We ran PBEsol on Li2TaNbO6 (space group R3) (-2.25% biaxial strain in the (11-20) plane) (remark: doubtful) and found that its directional harmonic mean hole mass ⟨1/m_h*⟩⁻¹ is 2.181 m0.
We ran mBJ on Ge3Si5 (space group Cm) (at 8 GPa) and found that its calculated direct band gap is 1.149 eV.
We ran MS2 on Cu5NiSn2 intermetallic (space group Amm2, No. 38) (-2% biaxial strain in the (010) plane) and found that its density of electronic states g(E) within roughly 0.2 eV on either side of the Fermi level is 0.390 states/eV per atom.
When ordered Cd0.5Zn0.5S0.5Se0.5 (space group P3m1, No. 156) (+2.4% uniaxial strain along [0001]) is calculated with LDA, the directional harmonic mean hole mass ⟨1/m_h*⟩⁻¹ is 0.177 m0, the elastic strain energy is 3.912 meV atom⁻¹ and the uniaxial stress σ (positive in tension) is 2.362 GPa.
We ran HSE06@PBE on a two-dimensional (2D) nanosheet of magnesium tin sulfide (MgSnS2) (+2% uniaxial strain along a shortest lattice vector) and found that its calculated direct band gap is 2.451 eV.
When Co3GeNiSi (space group P3m1, No. 156) is calculated with PBE, the density of electronic states g(E) within roughly 0.2 eV on either side of the Fermi level is 0.805 states/eV per atom, the spin polarisation near the Fermi level is -8.49 % and the largest on-site spin moment is 0.370 Bohr magnetons.
We ran PBE on a two-dimensional (2D) nanosheet of Bi3InSe3Te3 (remark: doubtful) and found that its CBM depth below vacuum is 4.9 eV.
We ran LDA on ordered Hf0.75Zr0.25O2 (space group P-42m, No. 111) (-2% uniaxial strain along [001]) (remark: doubtful) and found that its directional harmonic mean hole mass ⟨1/m_h*⟩⁻¹ is 1.528 m0.
We ran PBE on PtNi3Al4 intermetallic (space group R3, No. 146) (remark: doubtful: it includes the strain energy of another functional's geometry) and found that its formation energy is -0.7 eV/atom.
We ran vdW-DF on CN2NbTa2 (space group Cm, No. 8) and found that its mean atomic volume is 12 Å3/atom.
When lanthanum iron oxide (LaFeO3) (space group Pm-3m, No. 221) is calculated with LDA, the density of electronic states g(E) within roughly 0.2 eV on either side of the Fermi level is 0.513 states/eV per atom, the spin polarisation near the Fermi level is -66.42 % and the largest on-site spin moment is 2.202 Bohr magnetons. In experiments on LaFeO3 (orthorhombic perovskite, Pnma), the ordered moment is 4.4 μB (for Fe, neutron diffraction).
We ran r2SCAN on GeO2Zn (space group P4/nmm, No. 129) and found that its density of electronic states g(E) within roughly 0.2 eV on either side of the Fermi level is 0.132 states/eV per atom.
We ran PET-OMat-S (machine-learned potential) on L10 FePd (space group P4/mmm) (at 5 GPa) and found that its min. optical phonon freq. at Γ (imag. as negative) is 206.0 cm-1.
We ran MS2 on a two-dimensional (2D) nanosheet of zinc scandium sulfide (ZnSc2S4) (on the lattice of ZnIn2S4) and found that its calculated bandgap energy is 0.0 eV.
When tantalum niobium molybdenum carbide (Ta2Nb2MoC5) (space group R-3m, No. 166) is calculated with PBEsol, the density of electronic states g(E) within roughly 0.2 eV on either side of the Fermi level is 0.399 states/eV per atom.
When As2Mg4S (space group P-6m2, No. 187) (P-6m2 order with 100% unlike pairs) is calculated with PBE, the mean atomic volume is 27 Å3/atom.
We ran PBEsol on tantalum tungsten carbide (TaWC2) (space group P4/mmm, No. 123) and found that its density of electronic states g(E) within roughly 0.2 eV on either side of the Fermi level is 0.386 states/eV per atom and its average Fermi velocity is 8.641 10⁵ m/s.
We ran PBEsol on indium fluoride (InF3) (space group P321, No. 150) and found that its mean atomic volume is 18 Å3/atom. When InF3 (R-3c) is measured, the volume is 15.19 Å³/atom (diffraction).
We ran LDA on CoNiSn2 (space group Pmma) and found that its net spin moment is 0.2 μ_B/atom.
When HgPb2S2Se (space group P3m1, No. 156) is calculated with PBEsol, the mean atomic volume is 25 Å3/atom.
We ran PET-MAD-S 1.6 (machine-learned potential) on AuAg2CuIn intermetallic (space group R3m, No. 160) (at 6 GPa) and found that its mean atomic volume is 17 Å3/atom.
When a sheet of FeSe (+0.8% biaxial strain in its plane) is calculated with PBE (remark: doubtful), the mean nearest-neighbor separation is 2.303 Å, the thickness d from the bottommost to the topmost atom is 2.729 Å, the shortest center-to-vertex distance in the Se coordination polyhedron is 2.303 Å and the longest center-to-vertex distance in the Se coordination polyhedron is 2.303 Å.
When tantalum phosphide (TaP) (space group I4_1md, No. 109) (-4.5% uniaxial strain along [100]) is calculated with PBEsol, the elastic strain energy is 27.67 meV atom⁻¹ and the uniaxial stress σ (positive in tension) is -12.95 GPa.
We ran WC on ordered KTa0.5Nb0.5O3 (space group Fm-3m, No. 225) (remark: doubtful) and found that its directional harmonic mean hole mass ⟨1/m_h*⟩⁻¹ is 1.470 m0.